{"compound": "CrO4Ta", "space_group": "Cmmm, no. 65", "system": "neutral vacancy on the Cr sublattice, -3% biaxial strain in the (001) plane ({001} in the parent tetragonal cell), 24-atom supercell", "method": "GGA-PBE", "calculated widest gap near the Fermi level [eV]": 0.313, "calculated gap between filled and empty levels [eV]": 0.000, "measured": "undoped CrO4Ta (alloy, P42/mnm): band gap = 2.82 eV (UV-vis diffuse reflectance)"}
{"compound": "CdO8W2Zn", "space_group": "P2, no. 3", "method": "vdW-DF-cx", "calculated widest gap near the Fermi level [eV]": 2.924, "calculated gap between filled and empty levels [eV]": 2.924}